monoclinic Ca2TlSbTe4 [P21/m]
functional: r2SCAN+rVV10
cell volume per atom: 33 Å3/atom

rhombohedral CsTlN2O6 [R3m], gap: HSE06, wavelength: 589, thickness: 500
functional: an independent-particle absorption spectrum (r2SCAN, shifted to HSE06's gap)
calculated energy of the absorption threshold above the fundamental gap: 0.55 eV
spread in the absorption edge across light polarizations: 0.36 eV
optical absorption coefficient α at 589 nm: 0.00 per μm
theoretical maximum solar cell efficiency for a film 500 nm thick: 0.0 %
Abbe coefficient: 35.2

monoclinic ZrGeO4 (zirconium orthogermanate) [P2/c]
functional: DFT-r2SCAN
cell volume per atom: 10 Å3/atom
experiment: ZrGeO4 (I41/a): volume = 10.41 Å³/atom (diffraction)

tetragonal TiCu2Li2S4 [I-42m]
functional: the Bethe-Salpeter equation (on r2SCAN's bands)
singlet–triplet energy gap ΔEST: 51.1 meV
BSE binding energy of the lowest singlet exciton: 0.641 eV

gamma-Sr2GeSe4
functional: DFT-r2SCAN
cell volume per atom: 29 Å3/atom
experiment: volume = 28.70 Å³/atom (diffraction)

rhombohedral Tl2MgC2O6 [R-3m]
functional: DFT-HSE06
total magnetic moment per atom: 0.0 μB/atom

tetragonal Sn5CdP4 [I4/m]
functional: DFT-PBEsol
ρ_calc: 6.28 g/cm3
DOS at the Fermi level: 0.42 per eV per atom

cubic AuMg2Na [Fm-3m]
functional: r2SCAN, from the optical spectrum
ωp,intra: 6.92 eV

tetragonal RhTi2 [I4/mmm]
functional: DFT-r2SCAN
total magnetic moment per atom: 0.0 μB/atom

orthorhombic CoNaK2F6 [Immm]
functional: r2SCAN+U
cell volume per atom: 14 Å3/atom

triclinic BiAgLi2Se3 [P-1]
functional: r2SCAN+rVV10
Brillouin figure (n⁷p²/ρv)_max: 1536.9 10⁻⁹ m² s/kg
pressure dependence of the mean index of refraction d⟨n⟩/dP: 12.62 10⁻³ per GPa
stress-optical constant C_max: 50.04 per TPa
highest AO figure of merit for longitudinal acoustic waves: 29.8 10⁻¹⁵ s³/kg

tetragonal Cd7Te6Br2 [P-4m2]
functional: DFT-HSE06
calculated Eg: 1.6 eV

Cs2Zn10P3Br13 [Cm]
functional: r2SCAN+rVV10
total magnetic moment per atom: 0.0 μB/atom

cubic antiperovskite Ca3SbN
functional: DFT-r2SCAN
high-frequency dielectric constant: 8.63
frequency of the lowest Γ-point optical mode: 115 cm-1
highest zone-centre vibrational frequency including the LO shift: 428 cm-1
mean polar phonon frequency: 145 cm-1

rhombohedral PdLiH2 [R-3m]
functional: DFT-r2SCAN
ΔHf: -0.3 eV atom⁻¹

antifluorite Rb2S [Fm-3m]
functional: DFT-r2SCAN
ΔHf: -1.2 eV atom⁻¹
experiment: formation enthalpy = -83.2 kcal/mol (298 K)

tetragonal In2YbCa2H2 [I4/mmm]
functional: DFT-PBEsol
electrical resistivity at 300 K: 29 micro-ohm cm

α-LiFeO2-type lithium indate
functional: DFT-r2SCAN
ρ_calc: 5.86 g/cm3
E_hull (compound itself excluded from the hull): -44 meV atom⁻¹
cohesive energy per atom: 4.36 eV atom⁻¹

monoclinic BiTlP2S6 [P21]
functional: r2SCAN+rVV10
ρ_calc: 4.65 g/cm3
E_hull (compound itself excluded from the hull): -17 meV atom⁻¹
cohesive energy per atom: 3.48 eV atom⁻¹

YZnCCl [P-3m1]
functional: HSE06+D3
calculated smallest direct gap: 2.91 eV
ρ_calc: 4.97 g/cm3
E_hull (compound itself excluded from the hull): 160 meV atom⁻¹

PdSeS [Cc]
functional: r2SCAN, of the electrons alone
index of refraction (n): 4.395
double refraction: 0.825

tetragonal AlBeIr [P4/nmm]
functional: time-dependent LDA
energy of the dominant peak in the electron energy-loss spectrum from time-dependent DFT: 21.9 eV

monoclinic PdCoTe4 [C2/m]
functional: r2SCAN+rVV10
ΔHf: -0.3 eV atom⁻¹

hexagonal BeRe2 [P63/mmc]
functional: DFT-r2SCAN
ΔHf: 0.0 eV atom⁻¹

trigonal Ac2NaCsO4 [P3m1]
functional: PBEsol, harmonic
minimum PBEsol ω_opt at Γ (< 0 if imaginary): 23 cm-1
PBEsol maximum zone-center phonon frequency without the nonanalytic term: 401 cm-1
min ωph(q) over cell-doubling q (PBEsol, < 0 if imaginary): 8 cm-1
PBEsol minimum phonon frequency ω_min (negative if imaginary, otherwise set to 0): 0 cm-1
maximum lattice vibrational frequency at the PBEsol level: 449 cm-1
average phonon wavenumber in GGA-PBEsol: 190 cm-1

trigonal MnSbTe2Br [P3m1]
functional: r2SCAN+rVV10
cell volume per atom: 30 Å3/atom

monoclinic Ti3Cs2O7 [C2/c]
functional: r2SCAN+rVV10
ρ_calc: 3.73 g/cm3
cohesive energy per atom: 6.04 eV atom⁻¹

orthorhombic PtPd2H2 [C2221]
functional: DFT-PBEsol
ρ_calc: 13.25 g/cm3
DOS at the Fermi level: 0.281 per eV per atom

MoMnRh2 [P4/mmm]
functional: DFT-r2SCAN
total magnetic moment per atom: 0.0 μB/atom

rhombohedral In2Si2Te3Se3 [R3]
functional: rev-vdW-DF2
cell volume per atom: 28 Å3/atom

LaTiGe3 [P63/mmc]
functional: DFT-r2SCAN
ΔHf: -0.8 eV atom⁻¹

Ga3Na4Ge3O12Cl sodalite
functional: DFT-r2SCAN
remark: without LO-TO splitting
ω_max(Γ): 877 cm-1